First-principles data

formula & symmetry & system & theory & remark & result & expt. \\
\hline
rhombohedral ordered GaSb$_{0.8}$As$_{0.2}$ & #160 & - & DFT-PBE & doubtful & density of states within about 0.2 eV of the Fermi level 0.027 states/eV per atom & - \\
orthorhombic C$_4$CoGd$_2$ & #72 & - & PBE+U & - & net moment 2.1 μB per atom & - \\
ZnSnS2 & R-3m & - & DFT-PBEsol & - & energy of formation -0.5 eV per atom & - \\
C-type O$_3$Sc$_2$ & - & applied [001]–[110] shear of +2.25% & DFT-r2SCAN & - & mean electron mass 1.16 electron masses & - \\
orthorhombic ordered Ge$_{0.5}$Si$_{0.5}$O$_2$ & #65 & constrained to the SnSiO$_4$ lattice & DFT-HSE06 & - & computed smallest direct gap 2.939 eV & - \\
2H-CSi & #186 & under uniaxial strain of +2.4% in the [1$\bar{1}$00] direction & GFN1-xTB (tight binding) & - & volume 11 Å³ per atom & unstrained CSi (P63mc): volume 10.34 Å³/atom (diffraction) \\
Nd2CuO4 & I4/mmm & +1.5% biaxial strain in the (001) plane & DFT (LDA) & - & density of states within about 0.2 eV of the Fermi level 3.052 states/eV per atom; spin polarisation near the Fermi level 97.46 %; largest spin moment on one atom 2.839 μB & unstrained Nd2CuO4 (I4/mmm): ordered moment 1.3 μB (for Nd, 0.4 K, neutron diffraction) \\
rutile F$_2$Zn & #136 & - & WC & - & computed band gap 3.4 eV & band gap 7.0 eV \\
tetragonal Al$_7$Ni & #139 & - & DFT-r2SCAN & - & volume 15 Å³ per atom & - \\
CsAlSiO4 & Pna21 & - & DFT (LDA) & - & energy of formation -3.2 eV per atom & - \\
FePtNi2 & Pmm2 & -3% biaxial strain in the (001) plane & EAM (force field) & - & energy relative to the unstrained cell 10.16 meV/atom; mean in-plane stress, positive in tension -5.146 GPa & - \\
rock salt PbTe & #225 & - & DFT-r2SCAN & - & volume 35 Å³ per atom & volume 33.36 Å³/atom (120 K, diffraction) \\
Ge3Sn & P-3m1 & - & PBE0 & doubtful: the step to a band edge, which was taken from another method's bands, may not hold here & computed smallest direct gap 0.493 eV & - \\
AgBi2 & R-3m & on the lattice of AgIn2 & DFT-PBE & - & mean distance to the nearest neighbour 3.036 Å; mean distance from the Bi site to its 12 nearest neighbours 3.274 Å & - \\
monoclinic Hf$_3$MoN$_6$Ti$_2$ & #6 & - & DFT-PBEsol & - & lattice constant a 5.393 Å; lattice constant b 3.098 Å; lattice constant c 7.508 Å; density 10.74 g/cm³; mean distance to the nearest neighbour 2.132 Å; β of the conventional cell 90.14 ° & - \\
trigonal Ge$_2$Sc$_2$Se$_5$ & #164 & - & DFT-PBEsol & - & mean electron mass 0.23 electron masses & - \\
tetragonal C$_2$Sr & #139 & - & DFT-PBEsol & - & volume 19 Å³ per atom & volume 19.09 Å³/atom (diffraction) \\
tetragonal NbO$_9$Sr$_3$Ti$_2$ & #123 & biaxial ε$_∥$ = -4.5%, (001) plane & DFT-r2SCAN & doubtful & density of states within about 0.4 eV of the Fermi level 0.172 states/eV per atom & - \\
InAlN2 & P3m1 & - & DFT-PBEsol & - & volume 13 Å³ per atom & - \\
trigonal Cd$_2$MgO$_6$Zn$_3$ & #156 & - & MACE-MPA-0 (machine-learned potential) & - & bulk modulus 108 GPa & - \\
tetragonal ClI$_2$NY$_2$ & #115 & - & DFT-PBEsol & doubtful & mean electron mass 0.42 electron masses & - \\
orthorhombic KO$_6$Ti$_2$Y & #38 & constrained to the KLaTi$_2$O$_6$ lattice & DFT-PBE & - & hole mass (harmonic mean over directions) 1.415 m_e & - \\
3R-MoS$_2$ & #160 & biaxial ε$_∥$ = +1.5%, (0001) plane & PBE+D3(BJ) & - & lattice constant a 3.199 Å; lattice constant c 17.82 Å; density 5.049 g/cm³; mean distance to the nearest neighbour 2.409 Å; shortest distance from S to its first shell of neighbours 2.409 Å; longest distance from S to its first shell of neighbours 2.410 Å & unstrained MoS2 (3R, R3m): a = 3.16, c = 18.33 Å, density 5.0098 g/cm³ (single crystal) \\
ScLuO3 & R-3c & - & DFT-PBEsol & - & volume 13 Å³ per atom & - \\